Computed values

compound  space group  case  experimental value  theory  work function [eV]
N4SiTi3  Pm-3m  (111) slab, terminated by Ti3Si over 4 N  -  r2SCAN  4.36
kagome FeSn  -  (10-10) slab, terminated by half a layer of FeSn over Sn  FeSn (hexagonal kagome (alternating Fe3Sn and Sn2 layers), P6/mmm): work function = 4.1 eV (film, (0001) face, secondary electron cut-off photoemission)  r2SCAN  4.32
Ba2In3Pd4Sn  P-4m2  (101) slab, terminated by Ba over PdIn  -  r2SCAN  2.63
La2Ni2Zn3Al  Cm  (100) surface, ending in half a plane of La over 2 Zn  -  r2SCAN  3.00
Ag2Al7Ca2La  R-3m  (0001) slab, terminated by Al over Ca  -  r2SCAN  3.85
Ga3RuY  Pm-3m  (110) slab, terminated by YRuGa5 over 2 Ga  -  r2SCAN  4.51
Ca9N2Sn3  P-3m1  (0001) slab, terminated by Sn over 3 Ca  -  r2SCAN  3.74
L12 Ni3Sn  Pm-3m  (100) slab, terminated by NiSn over 2 Ni  -  r2SCAN  4.44
CdCu2SeSnTe3  Cm  (010) slab, terminated by CdSnTeSe over Cu  -  r²SCAN+rVV10  5.11
Cu2Y  Imma  (001) slab, terminated by Y over 2 Cu  -  r2SCAN  2.84
γ''-NbNi3  -  (112) slab, terminated by NbNi3 over NbNi3  -  r2SCAN  4.80
Co4Ni  I4/m  (101) slab, terminated by Co over Co and Ni  -  r2SCAN  4.24
CrN2W  Amm2  (100) slab, terminated by half a layer of N over Cr  -  r2SCAN  5.83
Ga5W2  P4/mbm  (110) slab, terminated by 2 Ga (out of WGa2) over W (out of WGa2) and 2 Ga  -  r2SCAN  4.50
Cu2NiZn  P4/mmm  (001) slab, terminated by 2 Cu over NiZn  -  r2SCAN  4.41
IrLaSi  P2_13  (110) slab, terminated by La over IrLaSi  -  r2SCAN  2.67